{"compound": "AuIr3", "space_group": "No. 166", "system": "+2% isotropic strain within the (0001) plane", "method": "DFT-PBEsol", "remark": "without LO-TO splitting", "highest phonon wavenumber at q = 0 (without LO–TO splitting) [cm^-1]": 204}
{"compound": "1T-PtS2", "space_group": "P-3m1", "system": "+2.25% shear strain between [1-100] and [0001]", "method": "MACE-MPA-0+D3(BJ) (machine-learned potential)", "remark": "without LO-TO splitting", "highest phonon wavenumber at q = 0 (without LO–TO splitting) [cm^-1]": 326, "observed": "PtS2 (P-3m1): highest zone-centre phonon 343 cm⁻¹ (film, Raman)"}
{"compound": "Zr2Ta3TiN6", "space_group": "No. 155", "method": "DFT-PBEsol", "remark": "without LO-TO splitting", "highest phonon wavenumber at q = 0 (without LO–TO splitting) [cm^-1]": 678}
{"compound": "NiHg", "space_group": "No. 221", "system": "-1.5% isotropic strain within the (001) plane", "method": "DFT-r2SCAN", "remark": "without LO-TO splitting", "highest phonon wavenumber at q = 0 (without LO–TO splitting) [cm^-1]": 183}
{"compound": "Au3CaB", "space_group": "No. 99", "method": "DFT-HSE06", "remark": "without LO-TO splitting", "highest phonon wavenumber at q = 0 (without LO–TO splitting) [cm^-1]": 481}
{"compound": "Ir4YCa", "space_group": "No. 216", "system": "+3% isotropic strain within the (001) plane", "method": "DFT-HSE06", "remark": "without LO-TO splitting", "highest phonon wavenumber at q = 0 (without LO–TO splitting) [cm^-1]": 233}
{"compound": "SOF2", "space_group": "No. 29", "method": "HSE06+D3(BJ)", "remark": "without LO-TO splitting", "highest phonon wavenumber at q = 0 (without LO–TO splitting) [cm^-1]": 1324}
{"compound": "Ga3In4N2As5", "space_group": "No. 160", "method": "DFT-PBEsol", "remark": "without LO-TO splitting", "highest phonon wavenumber at q = 0 (without LO–TO splitting) [cm^-1]": 512}
{"compound": "Ga2In5P5As2", "space_group": "No. 160", "system": "+1.5% isotropic strain within the (0001) plane", "method": "PET-MAD-S 1.6 (machine-learned potential)", "remark": "without LO-TO splitting", "highest phonon wavenumber at q = 0 (without LO–TO splitting) [cm^-1]": 356}
{"compound": "GaMo2C", "space_group": "No. 187", "method": "DFT-PBEsol", "remark": "without LO-TO splitting", "highest phonon wavenumber at q = 0 (without LO–TO splitting) [cm^-1]": 671}
{"compound": "GaRuSr2", "space_group": "No. 160", "system": "under 1.5 GPa pressure", "method": "PET-OMAD-S (machine-learned potential)", "remark": "without LO-TO splitting", "highest phonon wavenumber at q = 0 (without LO–TO splitting) [cm^-1]": 265}
{"compound": "Cu2Mg2Ba", "space_group": "No. 139", "method": "PET-OMat-S (machine-learned potential)", "remark": "without LO-TO splitting", "highest phonon wavenumber at q = 0 (without LO–TO splitting) [cm^-1]": 229}
{"compound": "Sn4GaZnCo6", "space_group": "No. 191", "method": "MACE-MPA-0 (machine-learned potential)", "remark": "without LO-TO splitting", "highest phonon wavenumber at q = 0 (without LO–TO splitting) [cm^-1]": 239}
{"compound": "SrAg2GaGe", "space_group": "Imm2", "method": "DFT-HSE06", "remark": "without LO-TO splitting", "highest phonon wavenumber at q = 0 (without LO–TO splitting) [cm^-1]": 203}
{"compound": "VMgO3", "space_group": "No. 63", "system": "biaxially strained by +1.6% in the (100) plane, cell otherwise fixed", "method": "DFT-HSE06", "remark": "without LO-TO splitting", "highest phonon wavenumber at q = 0 (without LO–TO splitting) [cm^-1]": 994}
{"compound": "ordered InP0.5As0.5", "space_group": "No. 166", "method": "GFN1-xTB (tight binding)", "remark": "without LO-TO splitting", "highest phonon wavenumber at q = 0 (without LO–TO splitting) [cm^-1]": 376}
{"compound": "MgSe", "space_group": "No. 216", "system": "in the unit cell of MgPo", "method": "DFT-PBEsol", "remark": "without LO-TO splitting", "highest phonon wavenumber at q = 0 (without LO–TO splitting) [cm^-1]": 149}
{"compound": "CdZn5MgS7", "space_group": "No. 8", "method": "DFT-PBEsol", "remark": "without LO-TO splitting", "highest phonon wavenumber at q = 0 (without LO–TO splitting) [cm^-1]": 372}
{"compound": "ordered Ba0.5Sr0.5Mg2", "space_group": "No. 216", "method": "MACE-MPA-0 (machine-learned potential)", "remark": "without LO-TO splitting", "highest phonon wavenumber at q = 0 (without LO–TO splitting) [cm^-1]": 204}
{"compound": "MoPAs", "space_group": "C2/m", "method": "DFT-PBEsol", "remark": "without LO-TO splitting", "highest phonon wavenumber at q = 0 (without LO–TO splitting) [cm^-1]": 418}
{"compound": "stibnite (Sb2S3)", "method": "rVV10", "remark": "without LO-TO splitting", "highest phonon wavenumber at q = 0 (without LO–TO splitting) [cm^-1]": 313}
{"compound": "AlMoTi", "space_group": "No. 194", "method": "PET-MAD-S 1.6 (machine-learned potential)", "remark": "without LO-TO splitting", "highest phonon wavenumber at q = 0 (without LO–TO splitting) [cm^-1]": 397}
{"compound": "RuRhPt2Al4", "space_group": "P4mm", "method": "PET-OMat-S (machine-learned potential)", "remark": "without LO-TO splitting", "highest phonon wavenumber at q = 0 (without LO–TO splitting) [cm^-1]": 401}
{"compound": "Ca2CrO4", "space_group": "I4/mmm", "method": "SevenNet-l3i5 (machine-learned potential)", "remark": "without LO-TO splitting", "highest phonon wavenumber at q = 0 (without LO–TO splitting) [cm^-1]": 526}